Within GW (G0W0 from PBEsol), Al$_2$HF$_5$ [C2] is found to have a calculated bandgap of 11.02 eV.
Within PBEsol, ordered CaIn$_{1.5}$Ga$_{0.5}$Te$_4$ [Pm] (remark: without LO-TO splitting) is found to have a highest-frequency Γ mode without LO–TO splitting of 212 cm-1.
Within r2SCAN+D3(BJ), Hf2SnS4Se2 [P-3m1] (+5.4% shear strain between [0001] and [1-100]) (remark: without LO-TO splitting) is found to have a highest-frequency Γ mode without LO–TO splitting of 325 cm-1.
ZnGeSe$_2$ [P3m1] was studied in rev-vdW-DF2, where its electron band mass equals 0.24 m₀.
Sc$_3$Ru$_2$Al [P4/mmm] was studied in HISS, where its calculated bandgap equals 0.00 eV.
Within rVV10, HfW$_4$S$_{10}$ [C2/m] is found to have a formation enthalpy of -0.90 eV atom⁻¹.
CuGaCl$_4$ [I-4] (biaxially strained by +2% in the (001) plane) was studied in r2SCAN, where its unit-cell parameter a equals 5.568 Å, its c equals 9.966 Å, its theoretical density equals 2.956 g/cm3, its mean nearest-neighbour (NN) spacing equals 2.217 Å, its shortest Ga–X distance (X in the first shell) equals 2.197 Å and its longest Ga–neighbour distance in the first coordination sphere equals 2.197 Å.
Within r2SCAN-L, AgIrZn$_2$ [I-4m2] (lattice fixed to that of MgIrZn$_2$) is found to have a calculated bandgap of 0.00 eV.
La2Zn2Al4SiGe [Amm2] was studied in rev-vdW-DF2, where its atomic volume equals 20.0 Å3/atom.
Within HSE06, BaPdZn$_2$ [R-3m] (biaxially strained by +1.2% in the (0001) plane) (remark: without LO-TO splitting) is found to have a highest-frequency Γ mode without LO–TO splitting of 154 cm-1.
Sn$_2$PtS$_2$Se$_4$ [P3m1] was studied in rVV10, where its unit-cell parameter a equals 3.830 Å, its c equals 16.99 Å, its theoretical density equals 6.250 g/cm3 and its mean nearest-neighbour (NN) spacing equals 2.655 Å.
Within r2SCAN, ordered Cd$_{0.6}$Hg$_{0.4}$S$_{0.6}$Se$_{0.4}$ [R3m] (remark: doubtful) is found to have an isotropic average of the lattice thermal conductivity tensor at 300 K of 1.237 W/m·K, a κ$_L$ along the c axis at 300 K of 0.621 W/m·K and a Tr(κ$_L$)/3 at 300 K with zero isotopic mass variance of 1.252 W/m·K.
Within r2SCAN, LiNbIrIn [F-43m] is found to have a formation enthalpy of -0.54 eV atom⁻¹.
Within LDA, YZr$_2$Rh$_3$ [P4/mmm] is found to have an average DOS within approximately ±0.4 eV of the Fermi level of 0.809 states/eV per atom.
BaScLiSSe$_2$ [Cmcm] (biaxially strained by +2% in the (100) plane) was studied in vdW-DF3-opt1, where its calculated E$_g$^dir equals 1.480 eV.
Within PBEsol, Ta$_2$W$_2$CN$_3$ [P3m1] is found to have an atomic volume of 10.4 Å3/atom.
Within r2SCAN, L12 Pt$_3$In [Pm-3m] (uniaxial strain ∥ [111]: +2.25%) is found to have a unit-cell parameter a of 4.027 Å, a theoretical density of 17.81 g/cm3, a mean nearest-neighbour (NN) spacing of 2.820 Å, a shortest In–X distance (X in the first shell) of 2.820 Å, a longest In–neighbour distance in the first coordination sphere of 2.875 Å and an average transverse strain of -0.667 %. When unstrained Pt3In (Pm-3m) is measured, a = 3.988 Å (diffraction). When unstrained Pt3In (yixunite, Pm-3m) is measured, the density is 18.33 g/cm³ (given as specific gravity).
Within MACE-MPA-0 (machine-learned potential), FeCo$_4$Ge$_3$ [P4/mmm] is found to have a G$_{VRH}$ of 49.35 GPa, an isotropic Young's modulus in the Voigt–Reuss–Hill (VRH) scheme of 135.8 GPa, a c$_{11}$ of 209.0 GPa, a c$_{12}$ of 168.0 GPa, a c$_{13}$ of 156.1 GPa and a c$_{33}$ of 272.9 GPa.
Within GFN1-xTB (tight binding), ε-titanium monoxide (biaxially strained by -0.8% in the (10-10) plane) is found to have an atomic volume of 10.0 Å3/atom. In experiments on unstrained TiO (Fm-3m), the volume is 9.89 Å³/atom (diffraction).
Within r2SCAN+rVV10, Heusler-type trimanganese silicide (remark: doubtful: it includes the strain energy of another functional's geometry) is found to have a formation enthalpy of -0.15 eV atom⁻¹. As measured, Mn3Si (Fm-3m) has a formation enthalpy of -137 kJ/mol (298 K).
Hf2SiS6 [P-31m] was studied in rev-vdW-DF2, where its G$_{VRH}$ equals 21.81 GPa, its isotropic Young's modulus in the Voigt–Reuss–Hill (VRH) scheme equals 54.98 GPa, its ω$_{max}$(Γ) of the simulation cell equals 379.6 cm-1, its alloy formation enthalpy from the P-3m1 parent compounds SiS$_2$ and HfS$_2$ equals 91.08 meV per atom and its polycrystalline Poisson's ratio ν (Hill average) equals 0.261.
Within mBJ, PbSnTe2 [R3m] is found to have a calculated bandgap of 0.72 eV.
PdPt$_5$Ge$_3$ [Amm2] was studied in AM05, where its average DOS within approximately ±0.4 eV of the Fermi level equals 0.244 states/eV per atom.
ScInS$_2$ [R3m] was studied in r2SCAN, where its electron band mass equals 0.37 m₀.
Within PET-MAD-S 1.6 (machine-learned potential), KF$_2$ [I4/mmm] is found to have an atomic volume of 16.4 Å3/atom.
HfGeS$_2$ [R-3m] was studied in LDA, where its formation enthalpy equals -1.05 eV atom⁻¹.
Ti$_2$VC$_2$Si [P6$_3$mc] was studied in rSCAN, where its atomic volume equals 11.4 Å3/atom.
Within HSE06, HfW$_2$C$_3$ [P-3m1] (lattice fixed to that of HfNb$_2$C$_3$) is found to have an average DOS within approximately ±0.2 eV of the Fermi level of 0.419 states/eV per atom.
Within RPA@r2SCAN, strontium orthogermanate [I4/mmm] is found to have a formation enthalpy of -2.73 eV atom⁻¹.
calcium metaniobate [C2/m] (lattice fixed to that of SrNb$_2$O$_6$) was studied in HSE06+BSE, where its binding energy of the lowest Q = 0 exciton equals 1.377 eV, its lowest dipole-allowed exciton energy equals 4.469 eV and its n$_{BSE}$(589 nm) equals 2.054. In experiments on CaNb2O6 (fersmite, Pbcn), the refractive index is 2.07 (at 589 nm, least principal value, natural mineral, about 6 wt% rare-earth oxides and 2 wt% TiO2).
Within r2SCAN, barium iron tantalate [Fm-3m] (remark: not the ground state) is found to have a magnetic moment per atom of 0.50 μ_B/atom.
Within PET-MAD-S 1.6 (machine-learned potential), ordered In$_{0.5}$Ga$_{0.5}$BAs$_2$ [Amm2] (lattice fixed to that of InGaB$_2$P$_4$) is found to have a lowest zone-centre optic mode frequency (negative when imaginary) of 40.71 cm-1.